- Na2FeCl4 in I41/amd: r2SCAN+U V/N 23.4 Å3/atom
- GdMgAl4 in F-43m: r2SCAN meta-GGA V/N 19.6 Å3/atom
- Li2IrSb in P4/nmm: r2SCAN meta-GGA V/N 15.6 Å3/atom
- AuInSe2 (gold indium selenide) in No. 121: r2SCAN+rVV10 V/N 27.7 Å3/atom
- BaOs4B4 in P42/n: DFT (PBE) V/N 13.4 Å3/atom
- intermetallic SrAu2Ga2 in No. 129: r2SCAN meta-GGA V/N 21.4 Å3/atom
- Zn3FeScO6 (zinc iron scandium oxide) in No. 160: r2SCAN+U V/N 11.6 Å3/atom
- CoPt2O3 in C2: r2SCAN+U V/N 11.4 Å3/atom
- intermetallic TiAg2Au in No. 129: r2SCAN meta-GGA V/N 17.1 Å3/atom
- MAX-phase CGaTa2: r2SCAN meta-GGA V/N 14.2 Å3/atom
- NaInTe2 in I4/mcm: HSEsol V/N 30.3 Å3/atom; vs expt.: volume 31.53 Å³/atom (diffraction)
- O6Se2Si in No. 4: r2SCAN meta-GGA V/N 12.8 Å3/atom
- Cs2AgYF6 (cesium silver yttrium fluoride) in No. 225: HSE06 hybrid DFT V/N 20.3 Å3/atom
- Cs4FeI2S2 in No. 65: r2SCAN+rVV10 V/N 40.8 Å3/atom
- Sn5I12 (tin iodide) in No. 149: r2SCAN+rVV10 V/N 41.1 Å3/atom
- ReFeP (rhenium iron phosphide) in No. 62: r2SCAN meta-GGA V/N 13.6 Å3/atom
- TcN (technetium mononitride) in No. 186, non-spin-polarized: r2SCAN meta-GGA V/N 11.0 Å3/atom
- Rb3GdO3 in P213: r2SCAN meta-GGA V/N 21.7 Å3/atom
- Rb2MnCl5 in Cmcm: r2SCAN+U V/N 30.6 Å3/atom
- Ni3Cr2F12 (nickel chromium fluoride) in No. 148: DFT (PBE) V/N 11.7 Å3/atom
- La2CrO2I4 in P21/m: r2SCAN+U V/N 31.0 Å3/atom
- FeCrF6 (iron chromium fluoride) in No. 14: r2SCAN+U V/N 12.5 Å3/atom
- stannite CdCu2SnTe4: r2SCAN+rVV10 V/N 29.7 Å3/atom
- Cs2BiInI6 (cesium bismuth indium iodide) in No. 225: r2SCAN meta-GGA V/N 49.7 Å3/atom
- YbLu2F8 in Cm: HSE06 hybrid DFT V/N 12.8 Å3/atom
- IrNPU in No. 129: r2SCAN meta-GGA V/N 15.3 Å3/atom
- Mn3InC in R-3m: DFT (PBE) V/N 12.2 Å3/atom
- NbP2 (niobium diphosphide) in No. 36, non-spin-polarized: r2SCAN meta-GGA V/N 16.2 Å3/atom
- intermetallic Rh3Tl4Bi2 in No. 140: r2SCAN meta-GGA V/N 22.1 Å3/atom
- LiNiGe2 (lithium nickel germanide) in No. 63: DFT (PBE) V/N 15.1 Å3/atom
- LiZn2AlTe4 (lithium zinc aluminum telluride) in No. 121: DFT-LDA V/N 27.5 Å3/atom
- intermetallic YPd2Ga in No. 62: r2SCAN meta-GGA V/N 18.2 Å3/atom